r2SCAN gives ScMoV4 (F-43m) (on the lattice of ScMoCr4) (remark: without LO-TO splitting) a top optical phonon of 384 cm⁻¹.
Experiment gives N2 (Pa-3) at ambient pressure a highest zone-centre phonon of 2328 cm⁻¹ (Raman). rVV10 gives N (P63/mmc) (at 0.5 GPa) (remark: without LO-TO splitting) a top optical phonon of 2416 cm⁻¹.
HSE06 predicts that hexagonal AlNaAsH (P63mc, #186) (at 6 GPa) (remark: without LO-TO splitting) has a top optical phonon of 1769 cm⁻¹.
r2SCAN gives rhombohedral Sn7SSe5Te (R3m, #160) (remark: without LO-TO splitting) a top optical phonon of 207 cm⁻¹.
HISS predicts that SnFe3Ge2 (P6/mmm) (remark: without LO-TO splitting) has a top optical phonon of 305 cm⁻¹.
PBEsol predicts that IrRhZnAl (F-43m) (-2.4% biaxial strain in the (110) plane) (remark: without LO-TO splitting) has a top optical phonon of 361 cm⁻¹.
vdW-DF2 predicts that Cu3Au-type Ir3Ti (at 20 GPa) (remark: without LO-TO splitting) has a top optical phonon of 215 cm⁻¹.
r2SCAN predicts that monoclinic SnCdS2 (C2/m, #12) (lattice parameters set to PbSnS2 values) (remark: without LO-TO splitting) has a top optical phonon of 221 cm⁻¹.
PBEsol predicts that trigonal Ag2SbGaO4 (P-3m1, #164) (remark: without LO-TO splitting) has a top optical phonon of 632 cm⁻¹.
LDA gives MoP2 (Cmc21) (+2% biaxial strain in the (100) plane) (remark: without LO-TO splitting) a top optical phonon of 509 cm⁻¹.
r2SCAN gives trigonal SnPb2STe2 (P3m1, #156) (biaxial ε_∥ = +1.6%, (0001) plane) (remark: without LO-TO splitting) a top optical phonon of 174 cm⁻¹.
HSE06 predicts that KLa2NbO6 (C2/m) (-1% biaxial strain in the (001) plane) (remark: without LO-TO splitting) has a top optical phonon of 814 cm⁻¹.
r2SCAN predicts that α-Ti (P63/mmc) (+4.5% shear strain between [11-20] and [1-100]) (remark: doubtful: differences from other cells or methods may come from unequal k-meshes, smearings or other settings; without LO-TO splitting) has a top optical phonon of 165 cm⁻¹.
r²SCAN+D3(BJ)-ATM gives trigonal Ta3NaRb2O9 (P-3m1, #164) (lattice parameters set to K2NaTa3O9 values) (remark: without LO-TO splitting) a top optical phonon of 935 cm⁻¹.
r2SCAN predicts that YZn2SbO6 (R3) (remark: without LO-TO splitting) has a top optical phonon of 704 cm⁻¹.
PET-MAD-S 1.6 (machine-learned potential) gives monoclinic InAlF4 (C2/c, #15) (remark: without LO-TO splitting) a top optical phonon of 637 cm⁻¹.
PET-MAD-S 1.6 (machine-learned potential) predicts that orthorhombic AuTi5 (Cmmm, #65) (remark: without LO-TO splitting) has a top optical phonon of 243 cm⁻¹.
HSEsol gives hexagonal ZnRhSr (P-6m2, #187) (remark: without LO-TO splitting) a top optical phonon of 229 cm⁻¹.
PBEsol predicts that hexagonal Sc2CsRbTe4 (P-6m2, #187) (remark: without LO-TO splitting) has a top optical phonon of 242 cm⁻¹.
rev-vdW-DF2 predicts that tetragonal CuKI2 (I-42d, #122) (remark: doubtful: it relaxed to a cell whose proportions differ from the given one's by over 8%; without LO-TO splitting) has a top optical phonon of 149 cm⁻¹.
GFN1-xTB (tight binding) predicts that rhombohedral SnGe4 (R3m, #160) (remark: without LO-TO splitting) has a top optical phonon of 247 cm⁻¹.
r2SCAN gives tetragonal GaIn2Sb3 (I-4m2, #119) (remark: without LO-TO splitting) a top optical phonon of 204 cm⁻¹.
PET-OMat-S (machine-learned potential) gives hexagonal PdTe (-2.25% [0001] uniaxial strain, lateral dimensions fixed) (remark: without LO-TO splitting) a top optical phonon of 195 cm⁻¹.
SevenNet-l3i5 (machine-learned potential) gives Lu3TaO7 (C2221) (remark: without LO-TO splitting) a top optical phonon of 873 cm⁻¹.
PET-OMat-S (machine-learned potential) gives tetragonal AgPtW (P4/nmm, #129) (biaxial ε_∥ = -1.2%, (001) plane) (remark: without LO-TO splitting) a top optical phonon of 204 cm⁻¹.
PBEsol gives monoclinic AgFrF5 (C2/m, #12) (ε_biax = +2% in the (010) plane, all other strains zero) (remark: without LO-TO splitting) a top optical phonon of 593 cm⁻¹.
PET-OMat-S (machine-learned potential) gives orthorhombic Mo2Ti (Cmme, #67) (remark: without LO-TO splitting) a top optical phonon of 240 cm⁻¹.
MACE-MPA-0 (machine-learned potential) predicts that dhcp Pd (P63/mmc) (remark: without LO-TO splitting) has a top optical phonon of 200 cm⁻¹.
PET-MAD-S 1.6+D3(BJ) (machine-learned potential) gives rhombohedral Hg6MgTe7 (R3m, #160) (+1.6% [0001] uniaxial strain, lateral dimensions fixed) (remark: without LO-TO splitting) a top optical phonon of 262 cm⁻¹.
r2SCAN gives tetragonal Sn2CaSb (P4/mmm, #123) (remark: without LO-TO splitting) a top optical phonon of 176 cm⁻¹.
PET-OMAD-S (machine-learned potential) gives tetragonal AlAg5 (P4/mmm, #123) (uniaxially strained by +1.5% along [100]) (remark: without LO-TO splitting) a top optical phonon of 267 cm⁻¹.
HSE06 gives tetragonal GaLiS2 (I-42d, #122) (remark: without LO-TO splitting) a top optical phonon of 375 cm⁻¹.